* Ni in Fm-3m, (001) surface, 15.8 Å film: PBE vacuum work function 4.92 eV [measured: work function = 5.22 eV ((001) face)]
* graphite (C) in P63/mmc, nanosheet, layer count 3: LDA vacuum work function 4.53 eV [measured: C (graphene, P63/mmc): work function = 4.6 eV (monolayer)]
* LaCoSi in P4/nmm, (100) surface plane, 8.1 Å thick: PBE vacuum work function 3.00 eV [measured: LaCoSi (P4/nmm): work function = 2.7 eV]
* Zr3TiN2 in Amm2, (010) surface, 15.4 Å film: r2SCAN vacuum work function 3.34 eV
* TiTa2Si6 in C222, (001) surface plane, 13.1 Å thick: PBE vacuum work function 3.95 eV
* Ti3CoPd2Ge3 in Amm2, (110) surface, 7.1 Å film: PBE vacuum work function 4.14 eV
* D022 TaAl3 in I4/mmm, (100) surface, 3.8 Å film: PBEsol vacuum work function 4.33 eV [measured: TaAl3 (phase not stated): work function = 3 eV (1500 K, approximate)]
* L12 PdPt3, (111) surface plane, 6.9 Å thick: LDA vacuum work function 5.97 eV
* TiSTe, nanosheet, at an in-plane biaxial strain of +3%: HSE03 (remark: doubtful: this k-mesh is coarse for a metal) vacuum work function 4.84 eV
* Ru, slab model of the (001) surface, approx. thickness 10 Å, Mo instead of the outermost Ru: LDA vacuum work function 4.99 eV
* Fe4Co in I4/mmm, (001) surface plane, 21.1 Å thick: r²SCAN+rVV10 vacuum work function 3.86 eV
* TiMo in Cmmm, (100) surface plane, 4.8 Å thick: PBE vacuum work function 3.52 eV
* VSiC2 in R3m, (11-20) surface, 9.3 Å film: PBE vacuum work function 4.45 eV
* ZrSnSeS3, nanosheet: LDA vacuum work function 6.21 eV
* Th2SiGe, slab model of the (010) surface, thickness: approx. 12 Å, indexing: ordered cell, substitution: Sc for outermost Th: r2SCAN vacuum work function 3.71 eV
* InTe in Fm-3m, (110) surface plane, 11.1 Å thick: PBE vacuum work function 4.40 eV